Computed values

DFT-r2SCAN predicts that ordered W0.5Mo0.5Pt in Pmm2, orthorhombic (treated as non-magnetic) has a bulk modulus B_0 of 310 GPa.
DFT-HSE06 gives ReBaO3N in P41, tetragonal an enthalpy of formation of -1.8 eV per atom.
G0W0 from r2SCAN predicts that ilmenite-type MnGeO3 in R-3 has a smallest same-spin direct gap from G0W0 on top of r²SCAN of 3.84 eV, an exchange splitting of the conduction band minimum from G0W0 on top of r2SCAN of 0.00 eV, a QP gap E_g from r2SCAN-based G0W0 of 3.73 eV and a VBM spin splitting from G0W0 with an r2SCAN starting point of 0.00 eV.
r2SCAN+rVV10 predicts that SnSi2Br4 in P-3m1, trigonal has an atomic volume of 30 Å³/atom.
DFT-r2SCAN predicts that Cs2SiSe4 in C2/m, monoclinic has an atomic volume of 37 Å³/atom. Measurements on it find a volume of 35.12 Å³/atom (298 K, diffraction).
DFT-r2SCAN gives OsFeO4 in P2/c, monoclinic a stabilisation of the most favourable collinear or non-collinear magnetic structure with respect to FM of 0.0 meV per magnetic atom.
DFT-r2SCAN predicts that Cs2BeCo2Se4 in P42/nnm has an enthalpy of formation of -0.9 eV per atom.
DFT-r2SCAN predicts that NbZrSi in Pnma, orthorhombic has an enthalpy of formation of -0.8 eV per atom.